compound & space group & system & method & computed band gap [eV] & measured \\
\hline
monoclinic indium gallium aluminum nitride (InGa$_{2}$Al$_{3}$N$_{6}$) & Pm & - & DFT-LDA & 1.9 & - \\
BeSeO4 & I-4 & on the lattice of BeSO4 & B3LYP & 6.4 & - \\
monoclinic ordered SnS$_{0.75}$Se$_{1.25}$ & Cm & Cm order with 46% unlike pairs & HSEsol & 1.2 & - \\
1T-HfS$_{2}$ & - & -0.8% biaxial strain in the (0001) plane & GW (G0W0 from LDA) & 1.8 & unstrained HfS2 (P-3m1): band gap = 2.06 eV (20 K, transmittance and thermoreflectance) \\
tetragonal ordered In$_{0.5}$Ga$_{0.5}$P & P$\bar{4}$m2 & on the lattice of InGaAs2 & B3LYP & 1.0 & unstrained In0.5Ga0.5P (phase not stated): band gap = 1.8 eV \\
zinc-blende HfC & F-43m & - & HSE & 0.9 & - \\
monoclinic niobium oxide (Nb$_{2}$O$_{5}$) & P2/m & - & HSE06@PBE & 3.5 & band gap = 3.1 eV (monoclinic, powder, diffuse reflectance spectroscopy) \\
rhombohedral gallium carbide (Ga$_{4}$C) & R$\bar{3}$m & +0.5% biaxial strain in the (0001) plane & r²SCAN & 0.0 & - \\
trigonal calcium silver gallium antimonide (CaAgGaSb$_{2}$) & P3m1 & +2% biaxial strain in the (0001) plane & LAK & 0.0 & - \\
tetragonal tungsten oxide (WO$_{3}$) & P4/nmm & -3% biaxial strain in the (001) plane, other dimensions held & HSE06@PBE & 2.2 & unstrained WO3 (P21/c): band gap = 2.7 eV \\
NaZnHBr2 & Pmmm & - & HSE06@PBE & 2.7 & - \\
rhombohedral ordered Sn$_{0.125}$Si$_{0.875}$C & R3m & - & r²SCAN & 0.7 & - \\
Mn3AlC & Pm-3m & at 5 GPa & GGA-PBE & 0.0 & - \\
monoclinic ordered Cd$_{0.75}$Hg$_{0.25}$Te & Cm & - & GGA-PBEsol & 0.2 & Cd0.75Hg0.25Te (alloy, F-43m): optical gap = 1.03 eV (film, electrodeposited, annealed at 300 C, optical absorption) \\
hexagonal titanium nitride (TiN) & P6$_{3}$/mmc & - & HSE06+SOC & 0.0 & TiN (rock-salt (B1), Fm-3m): band gap = 0 eV (a metal, no gap) \\
InCuO & P4322 & - & r²SCAN & 0.0 & - \\